{"formula": "Ga4AsP3", "sg": "P-43m", "xc": "MACE-MPA-0 (machine-learned potential)", "V/N [Å3/atom]": 22}
{"formula": "L10 NiCu", "sg": "P4/mmm", "xc": "PBEsol", "V/N [Å3/atom]": 11}
{"formula": "LuSbO3", "sg": "R-3", "xc": "MACE-MPA-0+D3(BJ) (machine-learned potential)", "V/N [Å3/atom]": 15}
{"formula": "Hf3CN2", "sg": "I4/mmm", "xc": "PBE", "V/N [Å3/atom]": 12}
{"formula": "lead(II) sulfide", "sg": "P6_3mc", "measured": "PbS (Fm-3m): volume 25.98 Å³/atom (200 K, diffraction)", "xc": "PBE", "V/N [Å3/atom]": 28}
{"formula": "WMoN2", "sg": "Pnnm", "xc": "PBE", "V/N [Å3/atom]": 10}
{"formula": "MgZnO2", "sg": "P4/mmm", "xc": "PBEsol", "V/N [Å3/atom]": 10}
{"formula": "KB3H3", "sg": "Fm-3m", "measured": "volume 12.33 Å³/atom (diffraction)", "xc": "PBEsol", "V/N [Å3/atom]": 12}
{"formula": "CoNiB", "sg": "Fmmm", "xc": "PET-OMat-S (machine-learned potential)", "V/N [Å3/atom]": 9}
{"formula": "WMoS2Te2", "sg": "Cm", "xc": "PET-OMat-S+D3(BJ) (machine-learned potential)", "V/N [Å3/atom]": 21}
{"formula": "In8AsP3Sb4", "sg": "P3m1", "xc": "PET-OMAD-S (machine-learned potential)", "V/N [Å3/atom]": 30}
{"formula": "Zn2Cd2TeSe2S", "sg": "P2", "xc": "r2SCAN", "V/N [Å3/atom]": 26}
{"formula": "InAlO3", "sg": "C2/m", "xc": "MACE-MPA-0 (machine-learned potential)", "V/N [Å3/atom]": 11}
{"formula": "hexagonal close-packed rhodium metal", "measured": "Rh (Fm-3m): volume 13.75 Å³/atom (diffraction)", "xc": "LDA", "V/N [Å3/atom]": 13}
{"formula": "Ta2W2CN3", "sg": "P3m1", "xc": "MACE-MPA-0 (machine-learned potential)", "V/N [Å3/atom]": 11}
{"formula": "Cd4S3Te", "sg": "Pmm2", "xc": "LDA", "V/N [Å3/atom]": 26}
{"formula": "Na4MgTe2Cl2", "sg": "I4/mmm", "xc": "LDA", "V/N [Å3/atom]": 24}
{"formula": "Cd2ZnSe3", "sg": "I-4m2", "xc": "PBE", "V/N [Å3/atom]": 27}
{"formula": "tetragonal calcium titanium oxide", "sg": "I4/mcm", "measured": "volume 11.76 Å³/atom (298 K, diffraction)", "xc": "SevenNet-l3i5+D3(BJ) (machine-learned potential)", "V/N [Å3/atom]": 11}
{"formula": "ScGe2SbS5", "sg": "P3m1", "xc": "rev-vdW-DF2", "V/N [Å3/atom]": 21}
{"formula": "Co2Al5", "sg": "C2/m", "measured": "Co2Al5 (P63/mmc): volume 13.67 Å³/atom (diffraction)", "xc": "MACE-MPA-0 (machine-learned potential)", "V/N [Å3/atom]": 13}
{"formula": "WZr3Se8", "sg": "Pmm2", "xc": "rev-vdW-DF2", "V/N [Å3/atom]": 24}
{"formula": "InGaB2N4", "sg": "I-4", "xc": "PBEsol", "V/N [Å3/atom]": 9}
{"formula": "FeB4", "sg": "Pnnm", "measured": "volume 7.28 Å³/atom (diffraction)", "xc": "PBEsol", "V/N [Å3/atom]": 7}